formula & space group & functional & result & measured \\
\hline
Ba$_{2}$YCu$_{4}$O$_{8}$ (Y124) & - & GGA-PBE & magnetic moment 0.0 μB per atom & - \\
Ag$_{2}$WO$_{4}$ & #34 & B3LYP & calculated band gap 3.6 eV & optical gap = 3.22 eV (at an unstated temperature, on a commercial sample) \\
Ba(N3)2 & P21/m & r2SCAN+rVV10 & formation energy -0.3 eV per atom & formation enthalpy = -22.2 kJ/mol (298 K) \\
NaLiHSiB$_{3}$O$_{8}$ & #14 & HSE & elastic constant C33 128 GPa; elastic constant C44 32.1 GPa; elastic constant C66 29.0 GPa & - \\
triclinic RuP$_{4}$ & - & rVV10 & lattice constant a 4.796 Å; lattice constant b 7.268 Å; lattice constant c 7.655 Å; cell angle α 111.08 degrees; cell angle β 90.37 degrees; cell angle γ 100.52 degrees & a = 4.713 Å (diffraction, on the paper's own axes) \\
Ir$_{2}$S$_{3}$ & #60 & r²SCAN & volume 16 Å³ per atom & - \\
zinc-blende BP & - & HSEsol & formation energy -0.5 eV per atom & formation enthalpy = -29 kcal/mol, or -0.629 eV/atom (cubic, 295 K, from violet phosphorus) \\
Gd$_{2}$CuO$_{4}$ & #139 & LDA & spin moment of Gd 6.74 μB; spin moment of Cu 0.00 μB & - \\